First-principles data

crystal & space group & case & expt. & method & result \\
\hline
Li4Mg2ZnCdAs4 & I-42m, tetragonal & - & - & DFT-LDA & ΔH_f -0.63 eV per atom \\
Sr2Bi2S5 & C2/m & - & - & DFT (PBEsol) & K_0 54 GPa \\
ordered Sc0.5Ga0.5N & P4/nmm, tetragonal & - & - & DFT-LDA & cell volume per atom 10.1 A^3/atom \\
AgTaCl6 & R-3, rhombohedral & at 1.5 GPa & - & rev-vdW-DF2 & cell volume per atom 23.1 A^3/atom \\
K2TlTaSe4 & I-42m & on the lattice of Rb2TlTaSe4 & - & r2SCAN+D3(BJ)-ATM & static dielectric constant 12.4 \\
scheelite-type BaWO4 & I41/a & at 6 GPa & - & HSE03+SOC & calculated band gap 5.99 eV \\
ordered GeS0.5Se1.5 & P-1, triclinic & - & - & r2SCAN+SOC & density of states within about 0.4 eV of the Fermi energy 0.284 states/eV per atom \\
ScAgF4 & P4/mmm, tetragonal & - & - & r2SCAN+D3(BJ)-ATM & CBM effective mass 0.64 m_e \\
AgInTe2 (silver indium telluride) & I-42d, tetragonal & at 1.5 GPa & AgInTe2 (I-42d) at ambient pressure: band gap 1.0 eV & DFT (PBEsol) & calculated band gap 0.15 eV \\
cubic barium titanate & - & - & volume 13.14 Å³/atom (298 K, diffraction) & DFT (PBEsol) & cell volume per atom 12.5 A^3/atom \\
Hg7Cu & Fmmm, orthorhombic & - & - & HSE06 hybrid DFT & density of states within about 0.2 eV of the Fermi energy 0.354 states/eV per atom \\
CaAl2O4 (monocalcium aluminate) & P21/m, monoclinic & +1.2% uniaxial strain parallel to [100] & - & B1WC & calculated direct band gap 6.640 eV \\